Calculated properties

| Compound | Space group | Case | Functional | Remark | Highest-frequency Γ mode without LO–TO splitting [1/cm] | experiment |
|---|---|---|---|---|---|---|
| ZrCo2 | #227 | - | PET-OMat-S (machine-learned potential) | without LO-TO splitting | 299 | - |
| Al3NPAs | #156 | - | PBE | without LO-TO splitting | 652 | - |
| rocksalt hafnium nitride | #225 | - | PBE | doubtful; without LO-TO splitting | 490 | - |
| Al2NP | #156 | sheared by +6.75% between the [0001] and [1-100] axes | r2SCAN | without LO-TO splitting | 665 | - |
| InBNP | P3m1 | -2.4% biaxial strain in the (0001) plane | PBEsol | without LO-TO splitting | 947 | - |
| ordered InP0.875As0.125 | #8 | - | GFN1-xTB (tight binding) | without LO-TO splitting | 451 | - |
| ordered CdSe0.5Te0.5 | #160 | - | optB88-vdW | without LO-TO splitting | 175 | - |
| Cu2O | Pn-3m | +0.75% uniaxial strain along [001] | PBE+D3(BJ) | without LO-TO splitting | 646 | unstrained Cu2O (cuprite, Pn-3m): highest zone-centre phonon 605 cm⁻¹ (single crystal, infrared reflectance with Kramers-Kronig transformation) |